DFT results

Crystal; Symmetry; System; Method; Remark; Result; experiment
Mg6Te5Se; #12; [010] axis strained uniaxially by -1.2%; WC; doubtful; electron band mass 0.21 m₀; -
Cu2ZnSnS3Se; Cc; +1% biaxial strain in the (001) plane; SG4; -; computed band gap Eg 0.0 eV; -
Sr2LiAl7; #115; -; OFR2; doubtful; electronic DOS in a window of about ±0.2 eV centered on the Fermi energy 0.327 states/eV per atom; -
Zr5GaSn2; #140; -; PET-OMat-S (machine-learned potential); -; mean atomic volume 22 Å³ per atom; -
Co2Pt3Ni2; Cm; -; MACE-MPA-0 (machine-learned potential); -; mean atomic volume 13 Å³ per atom; -
MgSnO2; Pmn21; on the lattice of CdSnO2; PBEsol; -; computed minimum direct energy gap 1.882 eV; -
La4RhCu3; #25; -; r²SCAN; -; enthalpy of formation -0.3 eV/atom; -
W3VSe8; #187; (10-10)-plane biaxial strain: +1.6%; r²SCAN+D3(BJ); -; magnetic moment per atom 0.1 μB/atom; -
C10H10Cl4N2Pt; C2/m; at 6 GPa; rVV10; -; mean atomic volume 10 Å³ per atom; C10H10Cl4N2Pt (C2/m) at ambient pressure: volume = 11.74 Å³/atom (173 K, diffraction)
Cs2SeS2; #36; [001] axis strained uniaxially by -2%; PBEsol; -; electron band mass 0.56 m₀; -
W4Nb5; #164; -; SG4; -; mean atomic volume 17 Å³ per atom; -
Tl2SnCl6; #225; (001)-plane biaxial strain: +1.5%; LDA; -; mean atomic volume 25 Å³ per atom; unstrained Tl2SnCl6 (Fm-3m): volume = 27.53 Å³/atom (diffraction)
LaYSc2O6; #123; -; PBEsol; -; mean atomic volume 13 Å³ per atom; -
Sr3Ga; #123; -; LDA; -; enthalpy of formation -0.2 eV/atom; -
Pt10NiPd; #12; -; PBEsol; doubtful: the cells may differ in a second way, such as a distortion that only some of them made, so their differences needn't come from the stated change; total energy with respect to the Cm-ordered phase -34.53 meV atom⁻¹; -
Ba2ZnSeO6; #225; -; HSEsol; -; computed minimum direct energy gap 1.101 eV; -